Simulation summary

[DFT (PBEsol)] HfZrSiP (R3m), on the lattice of HfZrAsP: product of resistivity and electron mean free path in the ab plane = 17.12 10⁻¹⁶ Ω m², bulk resistivity × MFP, c direction = 13.60 10⁻¹⁶ Ω m²
[PET-OMat-S (machine-learned potential)] Mg2CuAu4 (I4/mmm) (remark: without LO-TO splitting): highest Γ-point phonon frequency = 263 cm^-1
[optB86b-vdW] HfAgCu (P4/nmm): formation energy per atom = -0.1 eV per atom
[MACE-MPA-0 (machine-learned potential)] RbBa2SbO (P4/mmm): lowest optical phonon frequency at Γ (imaginary shown as negative) = -51.31 cm^-1
[r2SCAN meta-GGA] Tl2HSCl (P4mm): computed electronic band gap = 1.6 eV
[rVV10] ordered In0.75Ga0.25TeI (P1): harmonic average of the effective mass of holes over crystal directions = 0.323 m0, Voigt–Reuss–Hill shear modulus = 7.73 GPa, Hill-averaged Young's modulus = 20.23 GPa, maximum phonon frequency at Γ (simulation cell) = 210.1 cm^-1, ΔE_mix vs. C2/m InTeI and C2/m GaTeI = 3.869 meV atom⁻¹, isotropic Poisson ratio (VRH) = 0.309
[HSE12s] CuNb2S5O (P1), uniaxial strain ε = +1.5% along [010]: cell volume per atom = 22 Å3/atom
[DFT (PBEsol)] OsGaAl (I4mm): cell volume per atom = 14 Å3/atom
[DFT (PBEsol)] ordered ScIn0.5Ga0.5O3 (P-3m1), 3 GPa: lowest optical phonon frequency at Γ (imaginary shown as negative) = 70.18 cm^-1
[DFT (PBEsol)] Ag2GaAlSe4 (I-4): lowest optical phonon frequency at Γ (imaginary shown as negative) = 24.96 cm^-1
[mBEEF] ScRhAu2 (P4/mmm), uniaxial strain ε = -3% along [110]: cell volume per atom = 16 Å3/atom
[optB88-vdW] MgLuAlO4 (Imma) (remark: doubtful: it includes the strain energy of another functional's geometry): formation energy per atom = -3.3 eV per atom
[HSE06 hybrid DFT] W2IrPt (P4/mmm) (remark: without LO-TO splitting): highest Γ-point phonon frequency = 197 cm^-1
[HSE06 hybrid DFT] scheelite-type YVO4: cell volume per atom = 12 Å3/atom; vs experiment: YVO4 (I41/amd): volume = 13.28 Å³/atom (diffraction)
[r2SCAN meta-GGA] YCoIn2 (Cmcm): mass density = 7.647 g/cc, avg. NN distance rNN = 2.718 Å, length of lattice vector a = 4.255 Å, cell parameter along the b axis = 10.28 Å, c-axis lattice parameter = 7.499 Å, average bond length from Co to its 9 closest atoms = 2.796 Å
[DFT (PBEsol)] Ba2CuO2Br (R-3m): lowest optical phonon frequency at Γ (imaginary shown as negative) = 43.60 cm^-1, average lattice thermal conductivity at room temperature = 3.638 W/(m K), lattice thermal conductivity perpendicular to the c axis at room temperature = 3.869 W/(m K), c-axis κ_lat at room temperature = 3.175 W/(m K), directionally averaged lattice thermal conductivity at room temperature without isotope scattering = 3.663 W/(m K)
[r2SCAN meta-GGA] Tl3SbSe3 (R3m): computed minimum vertical band gap = 1.452 eV
[HSE06 hybrid DFT] ordered AgGaS1.5Te0.5 (C2): cell volume per atom = 24 Å3/atom
[DFT (PBEsol)] WMoNiAl (F-43m): density of states N(E) averaged over approximately EF ± 0.2 eV = 0.832 states/eV per atom, mean carrier speed at the Fermi energy = 3.105 10⁵ m/s
[PET-OMAD-S (machine-learned potential)] Sr3Ca3As4P2 (P-62m): formation energy per atom = -1.1 eV per atom
[HSE06 hybrid DFT] BaSrAu4 (P6/mmm): density of states N(E) averaged over approximately EF ± 0.2 eV = 0.286 states/eV per atom
[r²SCANh] γ-InSe (R3m), +2.4% biaxial strain parallel to (0001), zero out-of-plane strain: computed electronic band gap = 0.9 eV; vs experiment: unstrained InSe (rhombohedral, R3m): band gap = 1.32 eV (indirect)
[r2SCAN meta-GGA] ScGaAlN3 (P3m1), uniaxial strain ε = -1% along [1-100]: cell volume per atom = 10 Å3/atom
[DFT (PBEsol)] Cu3TaSe4 (P-43m): formation energy per atom = -0.3 eV per atom
[mBEEF] InSnSb (P63mc), +1.2% uniaxial strain along [0001]: density of states N(E) averaged over approximately EF ± 0.2 eV = 0.417 states/eV per atom
[ωB97X] InAl2P2As (P3m1): computed minimum vertical band gap = 6.958 eV
[DFT (PBEsol)] TaNbAsP (Pc): formation energy per atom = -0.9 eV per atom
[DFT (PBEsol)] Be2SrAs2 (P-3m1): formation energy per atom = -0.6 eV per atom
[DFT (PBEsol)] Cu2CdSiS2Te2 (Fmm2): harmonic average of the effective mass of holes over crystal directions = 0.443 m0, Voigt–Reuss–Hill shear modulus = 24.11 GPa, Hill-averaged Young's modulus = 64.49 GPa, isotropic Poisson ratio (VRH) = 0.337, polycrystalline longitudinal sound velocity = 4.275 km/s
[PET-MAD-S 1.6 (machine-learned potential)] scheelite-type SrMoO4 (I41/a): cell volume per atom = 15 Å3/atom; vs experiment: volume = 14.59 Å³/atom (diffraction)
[PET-OMat-S (machine-learned potential)] pyrite-type CoTe2: formation energy per atom = -0.2 eV per atom; vs experiment: CoTe2 (Pnnm): formation enthalpy = -19.5 kcal/mol, or -0.282 eV/atom (measured at 603-723 K, corrected to 298 K with estimated heat capacity change, emf cell)
[WC] Co3NiMn4 (Im-3m): magnetic moment = 2.1 Bohr magnetons per atom